DFT results

When GeSiC [#44] ((001) in-plane biaxial strain of -1%) is calculated with PET-OMat-S (machine-learned potential), the V/N is 14.3 Å³/atom.
When LiCo₆In₃Sb₃ [#187] is calculated with r²SCAN, the density of states within about 0.4 eV of the Fermi energy is 0.673 states/eV per atom.
When Ca3ZnF8 [Cmmm] (-3.6% biaxial strain in the (100) plane) is calculated with GGA-PBEsol, the CBM effective mass is 0.59 m_e.
We ran GGA-PBEsol on B2 TiCu [#221] (P4/mmm symmetry prior to optimization) (remark: doubtful: the run may have ended in a false, metastable or unconverged electronic or spin state) and found that its E_form is -0.04 eV/atom. In the lab, TiCu (P4/nmm) shows a formation enthalpy of -22.2 kJ/mol, or -0.115 eV/atom (powder, calorimetry).
When NaAgO₂ [#12] is calculated with HSE06@PBE, the computed band-gap energy is 2.30 eV.
When Ag₃Zn₃Pb₂ [#25] is calculated with PET-OMat-S (machine-learned potential), the E_form is 0.06 eV/atom.
We ran r²SCAN on HfZrO4 [P-4m2] and found that its E_form is -3.83 eV/atom.
When L21-TiNi₂Al is calculated with GGA-PBEsol, the E_form is -0.64 eV/atom.